Computed values

| Crystal | Space group | Method | Result | measured |
|---|---|---|---|---|
| beta-manganous sulfide | F-43m | DFT (LDA) | unit-cell edge length a 4.868 Å | a = 5.61 Å (zincblende, red form) |
| orthorhombic sodium trifluoromanganate (NaMnF₃) | Pnma | MS2 | unit-cell edge length a 5.745 Å; unit-cell edge length b 7.966 Å; unit cell dimension c 5.509 Å | a = 5.747, b = 8.004, c = 5.548 Å (diffraction, on the paper's own axes) |
| rhombohedral Co₃Sn₂S₂ | R-3m | B3LYP | unit-cell edge length a 5.614 Å; unit cell dimension c 13.535 Å | a = 5.375, c = 13.189 Å (powder XRD) |
| orthorhombic Swarts reagent (SbF₃) | Ama2 | DFT (r2SCAN) | unit-cell edge length a 7.207 Å; unit-cell edge length b 7.433 Å; unit cell dimension c 4.912 Å | a = 7.26, b = 7.46, c = 4.95 Å (single crystal, single-crystal diffraction, on the paper's own axes) |
| OsO4 | C2/c | rev-vdW-DF2 | unit-cell edge length a 9.408 Å; unit-cell edge length b 4.485 Å; unit cell dimension c 8.581 Å; interaxial angle β 116.53 ° | - |
| D022 TaPd₃ | - | r2SCAN+D4 | unit-cell edge length a 3.886 Å; unit cell dimension c 7.989 Å | a = 3.88, c = 7.978 Å (D022) |
| orthorhombic Sr₄V₂O₄(Se₂O₅)(SeO₃)₄ | Fdd2 | r2SCAN+D4 | unit-cell edge length a 12.126 Å; unit-cell edge length b 25.050 Å; unit cell dimension c 12.761 Å | a = 12.158, b = 25.161, c = 12.859 Å (296 K, diffraction, on the paper's own axes) |
| tetragonal Li₂EuGeS₄ | I-42m | r2SCAN+D4 | unit-cell edge length a 6.514 Å; unit cell dimension c 7.640 Å | a = 6.545, c = 7.696 Å (tetragonal, 173 K) |
| dioptase (CuSiO₃·H₂O) | - | vdW-DF2 | unit-cell edge length a 14.933 Å; unit cell dimension c 7.968 Å | a = 14.597, c = 7.796 Å (diffraction) |
| rock-salt manganous oxide | - | hybrid DFT (HSE06) | unit-cell edge length a 4.428 Å | a = 4.43 Å (rock salt, powder, 293 K, paramagnetic) |
| CeS | Fm-3m | SCAN | unit-cell edge length a 5.779 Å | a = 5.78 Å (NaCl type) |
| delta-aluminium oxide hydroxide | Pmn2₁ | HSE06+D3 | unit-cell edge length a 2.811 Å; unit-cell edge length b 4.193 Å; unit cell dimension c 4.676 Å | a = 2.832, b = 4.224, c = 4.713 Å (diffraction, on the paper's own axes) |
| delafossite LaCuO2 | R-3m | PBE0 | unit-cell edge length a 3.835 Å; unit cell dimension c 17.029 Å | a = 3.833, c = 17.092 Å (delafossite) |
| NaInSe2 | R-3m | RPBE | unit-cell edge length a 4.090 Å; unit cell dimension c 21.515 Å | a = 3.972, c = 20.89 Å (powder, X-ray diffraction) |
| θ-Fe₄Al₁₃ | C2/m | DFT (LDA) | unit-cell edge length a 15.170 Å; unit-cell edge length b 7.887 Å; unit cell dimension c 12.221 Å; interaxial angle β 107.67 ° | a = 15.495, b = 8.084, c = 12.491 Å (monoclinic, powder XRD, on the paper's own axes) |
| CsTmCdTe3 | Cmcm | LAK | unit-cell edge length a 4.573 Å; unit-cell edge length b 17.178 Å; unit cell dimension c 11.978 Å | a = 4.457, b = 16.824, c = 11.696 Å (293 K, diffraction, on the paper's own axes) |
| monoclinic thallium gallium selenide | - | LAK | unit-cell edge length a 11.062 Å; unit-cell edge length b 11.037 Å; unit cell dimension c 16.192 Å; interaxial angle β 100.12 ° | a = 10.772, b = 10.771, c = 15.636 Å (monoclinic layered, literature crystal structure, on the paper's own axes) |
| orthorhombic mercury(II) sulfate (HgSO₄) | Pmn2₁ | B3LYP | unit-cell edge length a 6.587 Å; unit-cell edge length b 4.968 Å; unit cell dimension c 5.020 Å | a = 6.581, b = 4.785, c = 4.821 Å (diffraction, on the paper's own axes) |
| orthorhombic BaLa₂In₂S₇ | Pbam | PBE0 | unit-cell edge length a 11.665 Å; unit-cell edge length b 12.478 Å; unit cell dimension c 4.072 Å | - |
| catangasite (calcium tantalum gallium silicate) | - | rev-vdW-DF2 | unit-cell edge length a 8.131 Å; unit cell dimension c 4.999 Å | a = 8.098, c = 4.977 Å (single crystal, 100 K, single-crystal X-ray diffraction) |
| orthorhombic CsSmGeSe₄ | P2₁2₁2₁ | LAK | unit-cell edge length a 6.920 Å; unit-cell edge length b 7.225 Å; unit cell dimension c 18.565 Å | a = 6.707, b = 7.067, c = 18.334 Å (298 K, diffraction, on the paper's own axes) |
| monoclinic cerous phosphate (CePO₄) | P2₁/c | vdW-DF-cx | unit-cell edge length a 6.449 Å; unit-cell edge length b 7.011 Å; unit cell dimension c 8.196 Å; interaxial angle β 126.41 ° | b = 7.025 Å (powder X-ray diffraction, on the paper's own axes) |
| tetragonal thallium monosulfide | I4/mcm | optB86b-vdW | unit-cell edge length a 7.774 Å; unit cell dimension c 6.896 Å | a = 7.79, c = 6.79 Å (tetragonal) |
| trigonal ZrSeS | P3m1 | PBE+D3 | unit-cell edge length a 3.686 Å; unit cell dimension c 5.886 Å | - |